Ga2TiO5 (space group Cmcm) / hybrid DFT (HSE06) / calculated band gap 4.63 eV
SiHS (space group P21/c, no. 14) / hybrid DFT (HSE06) / calculated band gap 3.87 eV
P2SeS2 (space group Cm) / DFT (r2SCAN) / calculated band gap 2.34 eV
Sr4Hf3O10 (space group I4/mmm) / hybrid DFT (HSE06) / calculated band gap 5.29 eV
pyrophanite (manganese(II) titanate) (space group R-3, no. 148) / hybrid DFT (HSE06) / calculated band gap 3.70 eV
ZrMgCu2O4 (space group P-3m1, no. 164) / r2SCANh / calculated band gap 0.32 eV
LuSbO3 (space group Pnma) / DFT (r2SCAN) / calculated band gap 2.92 eV
InPd5Er2 (space group P4/mmm, no. 123) / DFT (r2SCAN) (remark: 4f levels left out) / calculated band gap 0.00 eV
Hg2As2O3 (space group I213, no. 199) / HSE06+D3 / calculated band gap 0.00 eV
Al2Ru (space group I4/mmm, no. 139) / DFT (r2SCAN) / calculated band gap 0.00 eV [experiment: Al2Ru (Fddd): band gap 0.3 eV (polycrystal, 95% dense, Arrhenius fit of resistivity above 500 K)]
Dy4Ba3O9 (space group R-3c, no. 167) / hybrid DFT (HSE06) (remark: 4f levels left out) / calculated band gap 5.22 eV
CaCs2Cl4 (space group I4/mmm, no. 139) / r2SCAN0 / calculated band gap 7.51 eV
delta′-strontium metasilicate (space group P21/c, no. 14) / GW (G0W0 from r2SCAN) / calculated band gap 7.84 eV
dirubidium peroxide (space group Cmce, no. 64) / DFT (r2SCAN) / calculated band gap 2.53 eV
Ag2Tl2TeS (space group Pmc21, no. 26) / hybrid DFT (HSE06) / calculated band gap 1.23 eV
bismuth telluride iodide (space group P3m1, no. 156) / hybrid DFT (HSE06) / calculated band gap 1.78 eV [experiment: band gap 0.36 eV (trigonal polar layered, optical spectroscopy)]
AuTlI2 (space group I41/amd, no. 141) / hybrid DFT (HSE06) / calculated band gap 2.21 eV
BeNiMo (space group Cmcm, no. 63) / DFT (r2SCAN) / calculated band gap 0.00 eV
AlCoLi2O4 (space group P4122, no. 91) / r2SCAN+U / calculated band gap 3.36 eV
ZrBa2GeO6 (space group Fm-3m, no. 225) / hybrid DFT (HSE06) / calculated band gap 5.60 eV
PtPdS2 (space group Pmmm, no. 47) / hybrid DFT (HSE06) / calculated band gap 0.99 eV
CrRbSb (space group P4/nmm, no. 129) / r2SCAN+rVV10 / calculated band gap 0.00 eV
TcLi2I6 (space group C2/m, no. 12) / r2SCAN+rVV10 / calculated band gap 1.04 eV
LiBSe2 (space group I-42d, no. 122) / hybrid DFT (HSE06) / calculated band gap 2.81 eV
orthorhombic copper germanium selenide / DFT (r2SCAN) / calculated band gap 0.00 eV [experiment: band gap 0.78 eV (direct)]
ZnMgCaN2 (space group P3m1, no. 156) / hybrid DFT (HSE06) / calculated band gap 2.38 eV [experiment: ZnMgCaN2 (alloy, P-3m1): band gap 2.45 eV (300 K, band-to-band photoluminescence peak)]
ZnMg5P2N2 (space group I422, no. 97) / hybrid DFT (HSE06) / calculated band gap 2.10 eV
tin(II) selenide (space group Cmc21, no. 36) / hybrid DFT (HSE06) / calculated band gap 0.59 eV [experiment: SnSe (orthorhombic distorted rock salt): band gap 0.9 eV (300 K, indirect)]
BeCo2Ge2 (space group I4/mmm, no. 139) / DFT (r2SCAN) / calculated band gap 0.00 eV
lanthanum trifluoride (space group P63/m, no. 176) / DFT (r2SCAN) / calculated band gap 7.33 eV [experiment: LaF3 (P-3c1): optical gap 10.1 eV (295 K, synchrotron VUV absorption edge)]
Fe2NaO3 (space group P-1, no. 2) / DFT (r2SCAN) / calculated band gap 0.00 eV
Cs2FeO5As (space group C2/m, no. 12) / r2SCAN+U / calculated band gap 3.08 eV